At the optB88-vdW level, the Vac(S)⁰ defect in Zr2CS MAX phase (32-atom cell) (remark: doubtful) shows a near-Fermi-level density of states (DOS, window half-width ≈ 0.4 eV) of 0.277 states/eV per atom. At the r2SCAN level, a neutral Zr vacancy in ZrTiN2 (space group R-3m) (32-atom cell) shows a near-Fermi-level density of states (DOS, window half-width ≈ 0.4 eV) of 0.322 states/eV per atom. At the LAK level, PdSe2 (space group Pa-3) (remark: doubtful: the average over energy may be far from the value at the Fermi level itself, and can even change the other way) shows a near-Fermi-level density of states (DOS, window half-width ≈ 0.4 eV) of 0.542 states/eV per atom. At the PBEsol level, AgAuCu2In8 (space group P422, #89) shows a near-Fermi-level density of states (DOS, window half-width ≈ 0.4 eV) of 0.344 states/eV per atom and a ΔE_mix vs. I422 AgCuIn4 and I422 AuCuIn4 of -1.020 meV/atom. At the PBEsol level, the Al(Pt)⁰ defect in B2 PtAl (space group Pm-3m, #221) (32-atom cell) shows a near-Fermi-level density of states (DOS, window half-width ≈ 0.4 eV) of 0.312 states/eV per atom. At the PBEsol level, the Co(Ni)⁰ defect in CoNiSi4 (space group P4/mmm, #123) (24-atom cell) shows a near-Fermi-level density of states (DOS, window half-width ≈ 0.4 eV) of 0.222 states/eV per atom. According to PBE+D3(BJ), As substituting for S (next to 3 W) in WVS2Se2 (space group P3m1) (12.5% As) has a near-Fermi-level density of states (DOS, window half-width ≈ 0.4 eV) of 0.428 states/eV per atom, a spin polarization P close to the Fermi level of -18.94 %, a net spin magnetic moment per cell of 3.024 μ_B and a highest spin magnetic moment among all atomic sites of 0.648 μ_B. According to PBE, the Si(Al) defect in CsCl-type FeAl (1 in 16) has a near-Fermi-level density of states (DOS, window half-width ≈ 0.4 eV) of 1.029 states/eV per atom, a spin polarization P close to the Fermi level of -52.69 %, a net spin magnetic moment per cell of 9.514 μ_B and a highest spin magnetic moment among all atomic sites of 0.996 μ_B. Experimentally, Ir (Fm-3m) has a shear modulus of 209 GPa (fcc), a Young's modulus of 528 GPa (fcc), a C11 of 596 GPa (0 K), a C12 of 242 GPa (single crystal, 300 K) and a C44 of 256 GPa (single crystal, 300 K). At the optB88-vdW level, face-centered cubic Ir shows a near-Fermi-level density of states (DOS, window half-width ≈ 0.4 eV) of 1.024 states/eV per atom, a shear modulus (VRH average) of 196.0 GPa, a Hill-averaged Young's modulus of 491.0 GPa, an elastic constant C11 of 525.5 GPa, an elastic constant C12 of 233.6 GPa and an elastic constant C44 of 238.7 GPa. According to PBE+D3(BJ), the Bi(Ge) defect (next to 2 C) in Ge3Si2C (space group Imm2, #44) (6.67% Bi) has a near-Fermi-level density of states (DOS, window half-width ≈ 0.4 eV) of 0.114 states/eV per atom. At the PBE level, TiNbO4 (space group Cm) (remark: doubtful) shows a near-Fermi-level density of states (DOS, window half-width ≈ 0.4 eV) of 0.417 states/eV per atom. At the PBEsol level, the Vac(N)⁰ defect in HfNbN2 (space group P3m1, #156) (36-atom cell) shows a near-Fermi-level density of states (DOS, window half-width ≈ 0.4 eV) of 0.364 states/eV per atom.